Computed values

Zr3Pd4Bi4 in I-42m by HSE06 → Heyd–Scuseria–Ernzerhof (HSE06) bulk modulus B 102.8 GPa, elastic shear modulus μ at the HSE06 level 41 GPa, elastic modulus E at the HSE06 level 108 GPa
CaCdZn2Te4 in I-42m by HSE06 → Heyd–Scuseria–Ernzerhof (HSE06) bulk modulus B 38 GPa, elastic shear modulus μ at the HSE06 level 12 GPa, elastic modulus E at the HSE06 level 32.2 GPa
CuTiF6 in P-1 by HSE06 (remark: relaxed again to a b axis 10% longer than its try's) → Heyd–Scuseria–Ernzerhof (HSE06) bulk modulus B 15 GPa, elastic shear modulus μ at the HSE06 level 21 GPa, elastic modulus E at the HSE06 level 44 GPa
La2SnS5 in Pbam by HSE06 → Heyd–Scuseria–Ernzerhof (HSE06) bulk modulus B 78 GPa, elastic shear modulus μ at the HSE06 level 38 GPa, elastic modulus E at the HSE06 level 97 GPa
chalcopyrite AgGaTe2 by HSE06 → Heyd–Scuseria–Ernzerhof (HSE06) bulk modulus B 44.6 GPa, elastic shear modulus μ at the HSE06 level 18 GPa, elastic modulus E at the HSE06 level 49 GPa; vs experiment: bulk modulus = 41.21 GPa (powder)
ordered CdTe0.2S0.8 in I-4m2 by HSE06+D3 → Heyd–Scuseria–Ernzerhof (HSE06) bulk modulus B 61 GPa, elastic shear modulus μ at the HSE06 level 16 GPa, elastic modulus E at the HSE06 level 44 GPa, mean acoustic wave velocity 1.977 km/s, lowest shear modulus over all planes and directions 8.6 GPa
Magnéli phase V4O7 by HSE06 → Heyd–Scuseria–Ernzerhof (HSE06) bulk modulus B 222.9 GPa, elastic shear modulus μ at the HSE06 level 99 GPa, elastic modulus E at the HSE06 level 259 GPa
hexagonal Y2O2S by HSE06 → Heyd–Scuseria–Ernzerhof (HSE06) bulk modulus B 126.2 GPa, elastic shear modulus μ at the HSE06 level 71 GPa, elastic modulus E at the HSE06 level 180 GPa
ordered Cd0.8Zn0.2Se in R3m by HSE06+D3 → Heyd–Scuseria–Ernzerhof (HSE06) bulk modulus B 58 GPa, elastic shear modulus μ at the HSE06 level 17 GPa, elastic modulus E at the HSE06 level 46 GPa, mean acoustic wave velocity 1.942 km/s, lowest shear modulus over all planes and directions 9.4 GPa
Hf(CN2)2 in Pbcn by HSE06 (remark: relaxed again to a b axis 13% longer than its try's) → Heyd–Scuseria–Ernzerhof (HSE06) bulk modulus B 64 GPa, elastic shear modulus μ at the HSE06 level 21 GPa, elastic modulus E at the HSE06 level 57 GPa
B3 BeTe by HSE06 → Heyd–Scuseria–Ernzerhof (HSE06) bulk modulus B 60.2 GPa, elastic shear modulus μ at the HSE06 level 44 GPa, elastic modulus E at the HSE06 level 106 GPa; vs experiment: bulk modulus = 66.8 GPa
La2MgNiO6 in R-3 by HSE06 → Heyd–Scuseria–Ernzerhof (HSE06) bulk modulus B 167.8 GPa, elastic shear modulus μ at the HSE06 level 75 GPa, elastic modulus E at the HSE06 level 195 GPa
CuBe2GaTe4 in I-42m by HSE06+D3 → Heyd–Scuseria–Ernzerhof (HSE06) bulk modulus B 64 GPa, elastic shear modulus μ at the HSE06 level 36 GPa, elastic modulus E at the HSE06 level 90 GPa, mean acoustic wave velocity 2.757 km/s, lowest shear modulus over all planes and directions 24.2 GPa
Ga2VO4 in Imma by HSE06 → Heyd–Scuseria–Ernzerhof (HSE06) bulk modulus B 202.6 GPa, elastic shear modulus μ at the HSE06 level 86 GPa, elastic modulus E at the HSE06 level 227 GPa
CuGa3As2Te2 in P-4m2 by HSE06+D3 → Heyd–Scuseria–Ernzerhof (HSE06) bulk modulus B 70 GPa, elastic shear modulus μ at the HSE06 level 36 GPa, elastic modulus E at the HSE06 level 93 GPa, mean acoustic wave velocity 2.773 km/s, lowest shear modulus over all planes and directions 24.6 GPa
AcAlO3 in Pm-3m by HSE06 → Heyd–Scuseria–Ernzerhof (HSE06) bulk modulus B 204 GPa, elastic shear modulus μ at the HSE06 level 136 GPa, elastic modulus E at the HSE06 level 333 GPa
PtVO4 in I41md by HSE06 → Heyd–Scuseria–Ernzerhof (HSE06) bulk modulus B 278 GPa, elastic shear modulus μ at the HSE06 level 119 GPa, elastic modulus E at the HSE06 level 313 GPa
Cd3BeS4 in I-42m by HSE06 → Heyd–Scuseria–Ernzerhof (HSE06) bulk modulus B 67.5 GPa, elastic shear modulus μ at the HSE06 level 26 GPa, elastic modulus E at the HSE06 level 70 GPa
CuGa2AsTe2 in I-4m2 by HSE06 → Heyd–Scuseria–Ernzerhof (HSE06) bulk modulus B 58.4 GPa, elastic shear modulus μ at the HSE06 level 32 GPa, elastic modulus E at the HSE06 level 81 GPa
Bi2CoFeO6 in Cm by HSE06 → Heyd–Scuseria–Ernzerhof (HSE06) bulk modulus B 72 GPa, shear modulus μ 26.6 GPa, elastic modulus E at the HSE06 level 71 GPa
ordered CuAlTe1.5S0.5 in C2 by HSE06 → Heyd–Scuseria–Ernzerhof (HSE06) bulk modulus B 57.6 GPa, elastic shear modulus μ at the HSE06 level 28 GPa, elastic modulus E at the HSE06 level 72 GPa
BaAlSi5O2N7 in P1 by HSE06 → Heyd–Scuseria–Ernzerhof (HSE06) bulk modulus B 163.2 GPa, elastic shear modulus μ at the HSE06 level 92 GPa, elastic modulus E at the HSE06 level 231 GPa
zinc-blende CdSe in F-43m by HSE06+D3 → Heyd–Scuseria–Ernzerhof (HSE06) bulk modulus B 57 GPa, elastic shear modulus μ at the HSE06 level 15 GPa, elastic modulus E at the HSE06 level 42 GPa, mean acoustic wave velocity 1.84 km/s, lowest shear modulus over all planes and directions 8.3 GPa; vs experiment: CdSe (F-43m): Young's modulus = 53 GPa (film, on GaSb (211)B substrate, nanoindentation); CdSe (P63mc): bulk modulus = 55 GPa, shear modulus = 15.3 GPa, mean speed of sound = 1.831 km/s (polycrystal, 295 K, ultrasonic pulse-echo)
CuAsTe in Pnma by HSE06 → Heyd–Scuseria–Ernzerhof (HSE06) bulk modulus B 56 GPa, elastic shear modulus μ at the HSE06 level 22 GPa, elastic modulus E at the HSE06 level 58.2 GPa